{"formula": "ordered Si₀.₅Ge₀.₅", "sg": "Imm2", "case": "-2.25% equibiaxial strain in (100), other strain components zero", "xc": "GFN1-xTB (tight binding)", "remark": "without LO-TO splitting", "top zone-centre optical mode [cm^-1]": 451, "lab value": "Si0.5Ge0.5 (diamond-type random alloy, Fd-3m): highest zone-centre phonon = 490 cm⁻¹ (film, 300 K, Raman scattering)"}